First-principles data

disodium oxide (Na2O) (Fd-3m), (111) biaxial strain, ε = -1% by r2SCAN0 => average volume per atom 40.2 Å^3/atom [measured: unstrained Na2O (Fm-3m): volume = 14.25 Å³/atom (diffraction)]
MoZr5N5 (C2/m) by PET-OMAD-S (machine-learned potential) => average volume per atom 12.5 Å^3/atom
CS2 (Pbcn) by r2SCAN+D3(BJ) => average volume per atom 26.1 Å^3/atom
Ge2SeTe (Cm), -1.5% biaxial strain in the (001) plane by DFT (r2SCAN) => average volume per atom 25.4 Å^3/atom
MnCu14Al (P4/mmm) by DFT (PBEsol) => average volume per atom 11.6 Å^3/atom
Co3PtCu (R3m), at 2.5 GPa by EAM (force field) => average volume per atom 11.9 Å^3/atom
Ca8Ni3Pt (Pm), -2.4% uniaxial strain along [001] by DFT (PBEsol) => average volume per atom 27.7 Å^3/atom
AlIr2Cu21 (P2/m) by DFT (PBEsol) => average volume per atom 11.7 Å^3/atom
ordered YSc0.5Ga0.5N2 (Pmm2) by hybrid DFT (HSE06) => average volume per atom 12.5 Å^3/atom
Zr3ZnP (Cmcm) by DFT (PBEsol) => average volume per atom 19.2 Å^3/atom
KSeO4 (P-1) by mBEEF => average volume per atom 17.7 Å^3/atom
ordered Sn0.2Ge0.4Si0.4 (Imm2), +4.5% [100] uniaxial strain by PET-OMat-S (machine-learned potential) => average volume per atom 25.2 Å^3/atom
ScPt2Ga (P4/mmm) by MACE-MPA-0 (machine-learned potential) => average volume per atom 16.4 Å^3/atom
ordered Hf0.25Zr0.75Sb0.5P0.5 (P3m1), (10-10) biaxial strain, ε = -0.5% by DFT (PBEsol) => average volume per atom 20.4 Å^3/atom
K2TeCl4Br2 (I4/mmm) by hybrid DFT (HSE06) => average volume per atom 32.3 Å^3/atom
MnCoZn2 (I4/mmm), at 3 GPa by SevenNet-l3i5 (machine-learned potential) (remark: doubtful: it relaxed to a cell whose proportions differ from the given one's by over 8%) => average volume per atom 12.6 Å^3/atom